DFT results

[PBE] tetragonal USi2 (I41/amd): cell parameter a = 3.907 Å, c-axis lattice parameter = 14.198 Å [lab value: a = 3.922, c = 14.154 Å (diffraction)]
[MS2] cubic Laves phase HfV2: cell parameter a = 7.267 Å [lab value: a = 7.37 Å (C15 (MgCu2 type), X-ray diffraction)]